Computed values

Task: estimate the MACE-MPA-0 (machine-learned potential) result for C15 NbCr2 ((001) plane strained biaxially by +0.5%).
Answer: volume 14.1 Å³ per atom
Measurements on unstrained NbCr2 (Fd-3m) find a volume of 14.13 Å³/atom (diffraction).

Q: What does r2SCAN meta-GGA give for tetragonal ordered Mg0.5Cd0.5SiP2 (No. 82)?
A: The volume is 21.0 Å³ per atom.

Task: estimate the PET-OMat-S (machine-learned potential) result for Ba2CrSbO6 (Fm-3m) (-0.75% biaxial strain in the (111) plane).
Answer: volume 13.6 Å³ per atom

Q: What does r2SCAN meta-GGA give for CaCu2P2 (P-3m1)?
A: The volume is 17.3 Å³ per atom.

Task: estimate the WC result for Pb2AlTaO6 (Fm-3m).
Answer: volume 12.0 Å³ per atom

Task: estimate the HSE06 hybrid DFT result for tetragonal Ba2LaNbO6 (No. 87) ([100] axis strained uniaxially by -0.8%).
Answer: volume 16.0 Å³ per atom
As measured, unstrained Ba2LaNbO6 (C2/m) has a volume of 15.61 Å³/atom (300 K, diffraction).

Task: estimate the DFT-LDA result for orthorhombic TiRh5 (No. 65).
Answer: volume 13.4 Å³ per atom

Q: What does HISS give for Ba2Ca2Au4As3P (Cm) (at 3 GPa)?
A: The volume is 23.1 Å³ per atom.

Task: estimate the PET-OMAD-S (machine-learned potential) result for orthorhombic TiVGe (No. 59) (remark: doubtful: it relaxed to a cell whose proportions differ from the given one's by over 8%).
Answer: volume 14.6 Å³ per atom

Task: estimate the PET-OMat-S (machine-learned potential) result for RhPdZnGa (P4mm).
Answer: volume 14.2 Å³ per atom

Q: What does PET-MAD-S 1.6 (machine-learned potential) give for orthorhombic Ga3AlNP3 (No. 25)?
A: The volume is 17.8 Å³ per atom.

Task: estimate the DFT (PBEsol) result for monoclinic ZnInGaHfN4 (No. 6).
Answer: volume 13.4 Å³ per atom

Q: What does r2SCAN+rVV10 give for KTlGe (P-6m2)?
A: The volume is 32.7 Å³ per atom.

Task: estimate the r2SCAN+rVV10 result for V2Mn (I4/mmm) (-1.5% biaxial strain in the (110) plane).
Answer: volume 11.9 Å³ per atom

Task: estimate the r2SCAN meta-GGA result for MgSO4 (Cmcm).
Answer: volume 10.9 Å³ per atom
Experimentally, it has a volume of 11.03 Å³/atom (300 K, diffraction).

Q: What does DFT (PBEsol) give for orthorhombic Rb2TlI3 (No. 71)?
A: The volume is 45.8 Å³ per atom.

Q: What does r2SCAN meta-GGA give for hexagonal AlB2 (aluminium diboride) (No. 191)?
A: The volume is 8.4 Å³ per atom.

Task: estimate the HISS result for orthorhombic Sc2TaPt3 (No. 71).
Answer: volume 18.1 Å³ per atom

Task: estimate the DFT (PBEsol) result for tetragonal Rh4ZnGe2 (No. 123).
Answer: volume 14.1 Å³ per atom

Task: estimate the r2SCAN meta-GGA result for tetragonal Mg6AgSn (No. 123).
Answer: volume 21.1 Å³ per atom

Task: estimate the r2SCAN+D3(BJ)-ATM result for Sc6Pd3Li2Ag (Immm).
Answer: volume 18.3 Å³ per atom

Q: What does DFT (PBEsol) give for tetragonal ordered In0.5Al0.5Si (No. 123)?
A: The volume is 18.2 Å³ per atom.

Q: What does BLYP give for MgCdHg3S5 (R3m)?
A: The volume is 28.0 Å³ per atom.

Q: What does r2SCAN meta-GGA give for orthorhombic BaZn3O4 (No. 65)?
A: The volume is 15.5 Å³ per atom.